When GaAl2As3 (space group P3m1) is calculated with DFT (PBE), the crystallographic density Dx is 4.083 g/cm^3, the average distance from each atom to its closest neighbor is 2.482 angstrom, the length of lattice vector a is 4.048 angstrom, the lattice constant c is 19.98 angstrom and the average As-site bond length (4 nearest neighbors) is 2.485 angstrom.
When TiO2 (space group P42/nmc) is calculated with DFT (PBEsol), the crystallographic density Dx is 4.569 g/cm^3, the average distance from each atom to its closest neighbor is 1.893 angstrom, the length of lattice vector a is 3.368 angstrom, the lattice constant c is 5.117 angstrom and the average Ti-site bond length (4 nearest neighbors) is 1.893 angstrom. Experimentally, TiO2 (rutile, P42/mnm) has a density of 4.26 g/cm³ (white pigment).
When monoclinic Li2Au3Cl6 (space group #12) is calculated with DFT (PBE), the crystallographic density Dx is 4.982 g/cm^3, the average distance from each atom to its closest neighbor is 2.368 angstrom, the length of lattice vector a is 7.999 angstrom, the b lattice parameter is 6.929 angstrom, the lattice constant c is 9.940 angstrom and the cell angle beta (conventional cell) is 98.42 °.
When rhombohedral Sb3AsSe3 (space group #160) is calculated with DFT (PBEsol), the crystallographic density Dx is 5.505 g/cm^3, the average distance from each atom to its closest neighbor is 2.478 angstrom, the length of lattice vector a is 10.41 angstrom, the lattice constant c is 6.525 angstrom and the average Sb-site bond length (14 nearest neighbors) is 3.715 angstrom.
We ran DFT (PBE) on tetragonal KLaRu2S6 (space group #123) and found that its crystallographic density Dx is 4.580 g/cm^3, its average distance from each atom to its closest neighbor is 2.513 angstrom, its length of lattice vector a is 4.650 angstrom, its lattice constant c is 9.599 angstrom and its average S-site bond length (2 nearest neighbors) is 2.399 angstrom.
When rhombohedral Mo3N2 (space group #160) is calculated with DFT (PBE), the crystallographic density Dx is 9.267 g/cm^3, the average distance from each atom to its closest neighbor is 2.160 angstrom, the length of lattice vector a is 2.901 angstrom, the lattice constant c is 23.29 angstrom and the average distance from the Mo site to its first coordination shell is 2.165 angstrom.
When hexagonal InBN2 (space group #187) is calculated with rev-vdW-DF2, the crystallographic density Dx is 4.186 g/cm^3, the average distance from each atom to its closest neighbor is 1.872 angstrom, the length of lattice vector a is 3.243 angstrom, the lattice constant c is 6.693 angstrom and the average In-site bond length (3 nearest neighbors) is 1.872 angstrom.
We ran r2SCAN meta-GGA on orthorhombic phosphorus pentasulfide (space group #43) and found that its crystallographic density Dx is 2.086 g/cm^3, its average distance from each atom to its closest neighbor is 1.989 angstrom, its length of lattice vector a is 9.816 angstrom, its b lattice parameter is 21.15 angstrom, its lattice constant c is 6.818 angstrom and its average distance from the S site to its first coordination shell is 2.083 angstrom. In the lab, P2S5 (P-1) shows a density of 2.09 g/cm³ (290 K, triclinic).
When Hg2Ga (space group P-62m) is calculated with DFT (PBE), the crystallographic density Dx is 10.59 g/cm^3, the average distance from each atom to its closest neighbor is 3.033 angstrom, the length of lattice vector a is 8.313 angstrom, the lattice constant c is 3.702 angstrom and the average distance from the Hg site to its first coordination shell is 3.343 angstrom.
We ran DFT (PBEsol) on rhombohedral Ba4PtO6 (space group #167) and found that its crystallographic density Dx is 7.316 g/cm^3, its average distance from each atom to its closest neighbor is 2.308 angstrom, its length of lattice vector a is 10.21 angstrom, its lattice constant c is 12.68 angstrom and its average distance from the Ba site to its first coordination shell is 2.763 angstrom. In experiments on Ba4PtO6 (R-3c), a = 10.21, c = 12.617 Å (diffraction).
We ran DFT (PBEsol) on cubic NaIn5S8 (space group #216) and found that its crystallographic density Dx is 4.353 g/cm^3, its average distance from each atom to its closest neighbor is 2.548 angstrom, its length of lattice vector a is 10.92 angstrom and its average Na-site bond length (4 nearest neighbors) is 2.549 angstrom.
We ran DFT (PBEsol) on Cu2ScAl3O8 (space group R-3m) and found that its crystallographic density Dx is 4.533 g/cm^3, its average distance from each atom to its closest neighbor is 1.934 angstrom, its length of lattice vector a is 5.713 angstrom, its lattice constant c is 14.81 angstrom and its average Cu-site bond length (4 nearest neighbors) is 1.978 angstrom.
When hexagonal Mg2Pt3O8 (space group #186) is calculated with DFT (PBEsol), the crystallographic density Dx is 8.596 g/cm^3, the average distance from each atom to its closest neighbor is 2.001 angstrom, the length of lattice vector a is 6.157 angstrom, the lattice constant c is 8.965 angstrom and the average Pt-site bond length (6 nearest neighbors) is 2.020 angstrom.
When orthorhombic PdCuSn8 (space group #21) is calculated with DFT (PBEsol), the crystallographic density Dx is 7.940 g/cm^3, the average distance from each atom to its closest neighbor is 2.763 angstrom, the length of lattice vector a is 6.364 angstrom, the b lattice parameter is 11.55 angstrom, the lattice constant c is 6.372 angstrom and the average Cu-site bond length (8 nearest neighbors) is 2.763 angstrom.
We ran DFT (PBEsol) on rhombohedral SrMn4O8 (space group #166) and found that its crystallographic density Dx is 4.466 g/cm^3, its average distance from each atom to its closest neighbor is 1.960 angstrom, its length of lattice vector a is 5.620 angstrom, its lattice constant c is 17.75 angstrom and its average Sr-site bond length (6 nearest neighbors) is 2.516 angstrom.
We ran DFT (PBE) on tetragonal NiPt (space group #141) and found that its crystallographic density Dx is 15.69 g/cm^3, its average distance from each atom to its closest neighbor is 2.645 angstrom, its length of lattice vector a is 3.741 angstrom, its lattice constant c is 7.678 angstrom and its average Pt-site bond length (12 nearest neighbors) is 2.669 angstrom.
When CuPt-ordered Ga2PAs (space group R3m) is calculated with r2SCAN meta-GGA, the crystallographic density Dx is 4.749 g/cm^3 and the average distance from each atom to its closest neighbor is 2.383 angstrom.
We ran DFT (PBE) on rhombohedral CoZrO3 (space group #161) (remark: doubtful) and found that its crystallographic density Dx is 5.641 g/cm^3, its average distance from each atom to its closest neighbor is 2.044 angstrom, its length of lattice vector a is 5.278 angstrom and its average Co-site bond length (6 nearest neighbors) is 2.142 angstrom.
When tetragonal Ge2Zn2SeTe3 (space group #123) is calculated with DFT (PBE), the crystallographic density Dx is 6.259 g/cm^3, the average distance from each atom to its closest neighbor is 2.787 angstrom, the length of lattice vector a is 4.127 angstrom, the lattice constant c is 11.49 angstrom and the average Zn-site bond length (6 nearest neighbors) is 2.903 angstrom.
We ran DFT (PBEsol) on BaIn4 (space group I4/mmm) and found that its crystallographic density Dx is 6.769 g/cm^3, its average distance from each atom to its closest neighbor is 3.047 angstrom, its length of lattice vector a is 4.954 angstrom, its lattice constant c is 11.93 angstrom and its average distance from the In site to its first coordination shell is 2.925 angstrom.
We ran DFT (PBEsol) on cubic VFe (space group #221) and found that its crystallographic density Dx is 7.750 g/cm^3, its average distance from each atom to its closest neighbor is 2.459 angstrom, its length of lattice vector a is 2.839 angstrom and its average Fe-site bond length (8 nearest neighbors) is 2.459 angstrom. As measured, it has a = 2.91 Å (CsCl type).
We ran DFT (PBE) on CoMnVS4 (space group Imma) and found that its crystallographic density Dx is 4.067 g/cm^3, its average distance from each atom to its closest neighbor is 2.310 angstrom, its length of lattice vector a is 6.952 angstrom, its b lattice parameter is 7.014 angstrom, its lattice constant c is 9.817 angstrom and its average V-site bond length (4 nearest neighbors) is 2.284 angstrom.
When B2 TiRh (space group #221) is calculated with DFT (PBEsol), the crystallographic density Dx is 8.648 g/cm^3, the average distance from each atom to its closest neighbor is 2.659 angstrom, the length of lattice vector a is 3.071 angstrom and the average Ti-site bond length (8 nearest neighbors) is 2.659 angstrom. In the lab, TiRh (Pm-3m) shows a = 3.126 Å (CsCl type, 1273 K, X-ray diffraction). In the lab, TiRh (phase not stated) shows a density of 8.31 g/cm³.
We ran DFT (PBE) on tetragonal Ca2CoSi2O7 (space group #113) (AFM, alternating (100) planes) and found that its crystallographic density Dx is 3.239 g/cm^3 and its average distance from each atom to its closest neighbor is 1.789 angstrom.
We ran PBE+D3(BJ) on tetragonal ScOBiS2 (space group #129) and found that its crystallographic density Dx is 5.606 g/cm^3, its average distance from each atom to its closest neighbor is 2.413 angstrom, its length of lattice vector a is 3.773 angstrom, its lattice constant c is 13.90 angstrom and its average Sc-site bond length (4 nearest neighbors) is 2.127 angstrom.
We ran DFT (PBE) on TaC (space group P3m1) and found that its crystallographic density Dx is 11.38 g/cm^3, its average distance from each atom to its closest neighbor is 2.086 angstrom, its length of lattice vector a is 3.469 angstrom, its lattice constant c is 13.51 angstrom and its average Ta-site bond length (4 nearest neighbors) is 2.093 angstrom. Measurements on TaC (face-centred cubic, Fm-3m) find a density of 14.3 g/cm³.
When CdHgSTe (space group P4/mmm) is calculated with DFT (PBEsol), the crystallographic density Dx is 8.260 g/cm^3, the average distance from each atom to its closest neighbor is 2.857 angstrom, the length of lattice vector a is 4.040 angstrom, the lattice constant c is 5.822 angstrom and the average Cd-site bond length (6 nearest neighbors) is 2.875 angstrom.
We ran DFT (PBE) on hexagonal LuInO3 (space group #194) and found that its crystallographic density Dx is 8.085 g/cm^3, its average distance from each atom to its closest neighbor is 2.148 angstrom, its length of lattice vector a is 3.594 angstrom, its lattice constant c is 12.40 angstrom and its minimum pair distance r_min around In sites is 2.075 angstrom. Experimentally, LuInO3 (P63cm) has a density of 8.3 g/cm³.
When tetragonal Co2PdPtCu4 (space group #99) is calculated with DFT (PBE), the crystallographic density Dx is 10.95 g/cm^3, the average distance from each atom to its closest neighbor is 2.560 angstrom, the length of lattice vector a is 2.684 angstrom, the lattice constant c is 14.18 angstrom and the average Pd-site bond length (12 nearest neighbors) is 2.659 angstrom.
We ran DFT (PBE) on cubic NaBeAs (space group #216) and found that its crystallographic density Dx is 3.534 g/cm^3, its average distance from each atom to its closest neighbor is 2.536 angstrom, its length of lattice vector a is 5.857 angstrom and its minimum pair distance r_min around Be sites is 2.536 angstrom. Measurements on NaBeAs (Ni2In type, P63/mmc) find a density of 3.16 g/cm³ (directly measured density).
When tetragonal La2MnAl8 (space group #123) is calculated with DFT (PBE), the crystallographic density Dx is 4.063 g/cm^3, the average distance from each atom to its closest neighbor is 2.857 angstrom, the length of lattice vector a is 4.391 angstrom, the lattice constant c is 11.63 angstrom and the average Mn-site bond length (8 nearest neighbors) is 2.560 angstrom.
When orthorhombic Sc3RuC4 (space group #71) is calculated with DFT (PBEsol), the crystallographic density Dx is 5.252 g/cm^3, the average distance from each atom to its closest neighbor is 1.872 angstrom, the length of lattice vector a is 3.278 angstrom, the b lattice parameter is 4.466 angstrom, the lattice constant c is 12.26 angstrom and the average Ru-site bond length (4 nearest neighbors) is 2.187 angstrom. In experiments on Sc3RuC4 (Immm), a = 3.311, b = 4.489, c = 12.385 Å (293 K, X-ray diffraction, on the paper's own axes).